| Compound | Symmetry | System | Functional | Result | measured |
|---|---|---|---|---|---|
| Cs2LiNbSe4 | Fddd | - | an independent-particle absorption spectrum (r2SCAN+rVV10, shifted to HSE06's gap) | calculated absorption onset relative to the band gap 0.25 eV; 589 nm birefringence 0.113; optical constant n at 589 nm 2.32 | - |
| Ti2V4O9 | P-3c1 | gap: own, wavelength: 1200, thickness: 50 | r2SCAN+U | calculated absorption onset relative to the band gap 0.00 eV; calculated EP at the smallest direct gap 0.37 eV; optical constant n at 1200 nm 4.09; 1200 nm birefringence 2.375 | - |
| ZnAlSbTe | R3m | gap: own, wavelength: 589, thickness: 500 | DFT (r2SCAN) | calculated absorption onset relative to the band gap 0.23 eV; calculated EP at the smallest direct gap 2.30 eV; optical constant n at 589 nm 3.25; 589 nm birefringence 0.053 | - |
| beta-trigermanium tetranitride | P6_3/m | - | an independent-particle absorption spectrum (r2SCAN, shifted to HSE06's gap) | calculated absorption onset relative to the band gap 0.35 eV; 589 nm birefringence 0.027; optical constant n at 589 nm 2.13 | Ge3N4 (Fd-3m): refractive index 2.4 (Brillouin scattering combined with laser ultrasonics) |